DFT-PBE predicts that tetragonal In2SbAs in P-4m2 (+1.5% axial strain in the [001] direction) has an a-axis length of 4.519 angstrom, a c of 12.98 angstrom, a mass density of 5.342 g/cc, a mean distance to the closest neighbouring atom of 2.766 angstrom, a minimum first-shell coordination distance d_min of Sb of 2.846 angstrom and a distance from Sb to its farthest first-shell neighbor of 2.849 angstrom.

PBE+U predicts that monoclinic Sr3NdV4O12 in Cm has an a-axis length of 7.933 angstrom, a lattice constant b of 7.778 angstrom, a c of 7.795 angstrom and a cell angle beta (conventional cell) of 90.20 degrees.

DFT-PBE gives monoclinic NaCrWS4 in P2/m an a-axis length of 5.750 angstrom, a lattice constant b of 3.385 angstrom, a c of 7.412 angstrom, a mass density of 4.597 g/cc, a mean distance to the closest neighbouring atom of 2.460 angstrom and a cell angle beta (conventional cell) of 104.3 degrees.

DFT-PBEsol gives monoclinic zinc metasilicate in Cm (-1% axial strain in the [001] direction) an a-axis length of 12.07 angstrom, a lattice constant b of 2.801 angstrom, a c of 6.134 angstrom, a mass density of 4.728 g/cc, a mean distance to the closest neighbouring atom of 1.739 angstrom and a minimum first-shell coordination distance d_min of Si of 1.618 angstrom. In experiments on unstrained ZnSiO3 (amorphous), the density is 3.86 g/cm³ (glass).

DFT-PBEsol gives tetragonal KMgScN2 in P-4m2 (+1.6% axial strain in the [001] direction) an a-axis length of 3.895 angstrom, a c of 6.304 angstrom, a mass density of 2.368 g/cc, a mean distance to the closest neighbouring atom of 2.301 angstrom, a minimum first-shell coordination distance d_min of Mg of 2.119 angstrom and a distance from Mg to its farthest first-shell neighbor of 2.119 angstrom.

rVV10 gives trigonal Ge3SiC2 in P3m1 (at 2 GPa) an a-axis length of 3.127 angstrom, a c of 11.03 angstrom, a mass density of 4.801 g/cc, a mean distance to the closest neighbouring atom of 2.036 angstrom, a minimum first-shell coordination distance d_min of Ge of 1.936 angstrom and a distance from Ge to its farthest first-shell neighbor of 2.516 angstrom.

DFT-PBE predicts that orthorhombic HoMnRh in Pnma has an a-axis length of 7.006 angstrom, a lattice constant b of 4.008 angstrom and a c of 8.116 angstrom.

DFT-PBEsol gives trigonal Ga2AlAs3 in P3m1 (-1% axial strain in the [11-20] direction) an a-axis length of 4.023 angstrom, a c of 9.863 angstrom, a mass density of 4.730 g/cc, a mean distance to the closest neighbouring atom of 2.455 angstrom, a minimum first-shell coordination distance d_min of Ga of 2.456 angstrom and a distance from Ga to its farthest first-shell neighbor of 2.468 angstrom.

DFT (LDA) predicts that monoclinic SnGeTe2 in Cm has an a-axis length of 7.408 angstrom, a lattice constant b of 4.275 angstrom, a c of 7.479 angstrom, a mass density of 6.644 g/cc, a mean distance to the closest neighbouring atom of 2.906 angstrom and a cell angle beta (conventional cell) of 109.6 degrees.

DFT-PBE gives orthorhombic Pt4Pd2Si3 in Amm2 an a-axis length of 3.572 angstrom, a lattice constant b of 11.02 angstrom, a c of 6.732 angstrom, a mass density of 13.51 g/cc, a mean distance to the closest neighbouring atom of 2.458 angstrom and a minimum first-shell coordination distance d_min of Si of 2.393 angstrom.

DFT-PBEsol predicts that Pt2NCl in P-4m2 has an a-axis length of 3.031 angstrom, a c of 6.534 angstrom, a mass density of 12.16 g/cc and a mean distance to the closest neighbouring atom of 2.122 angstrom.

PBE+D3(BJ) predicts that monoclinic TaPtSe4 in C2/m (at 2 GPa) has an a-axis length of 12.80 angstrom, a lattice constant b of 3.588 angstrom, a c of 6.189 angstrom, a mass density of 9.230 g/cc, a mean distance to the closest neighbouring atom of 2.549 angstrom and a minimum first-shell coordination distance d_min of Ta of 2.566 angstrom.

DFT (r2SCAN) gives tetragonal Ba2TiSnO6 in P4/mmm (-2.4% axial strain in the [001] direction) an a-axis length of 5.780 angstrom, a c of 3.981 angstrom, a mass density of 6.708 g/cc, a mean distance to the closest neighbouring atom of 2.164 angstrom, a minimum first-shell coordination distance d_min of Ti of 1.990 angstrom and a distance from Ti to its farthest first-shell neighbor of 1.993 angstrom.

DFT (LDA) predicts that orthorhombic In3Sb in Pmm2 ((100) biaxial strain, ε = -3.6%) has an a-axis length of 3.284 angstrom, a lattice constant b of 5.165 angstrom, a c of 5.860 angstrom, a mass density of 7.789 g/cc, a mean distance to the closest neighbouring atom of 3.193 angstrom and a minimum first-shell coordination distance d_min of In of 3.190 angstrom.

DFT-PBEsol gives orthorhombic BaSrZrTiO6 in Pmm2 (-0.8% axial strain in the [001] direction) an a-axis length of 4.072 angstrom, a lattice constant b of 5.721 angstrom, a c of 5.674 angstrom, a mass density of 5.780 g/cc, a mean distance to the closest neighbouring atom of 2.148 angstrom and a minimum first-shell coordination distance d_min of O of 1.945 angstrom.

PBE+D3(BJ) gives tetragonal hafnium silicon telluride in P4/nmm an a-axis length of 3.651 angstrom, a c of 9.324 angstrom, a mass density of 8.927 g/cc and a mean distance to the closest neighbouring atom of 2.748 angstrom. As measured, HfSiTe (P4/nmm) has a = 3.67, c = 9.73 Å (diffraction) and a density of 8.47 g/cm³ (calculated from lattice parameters).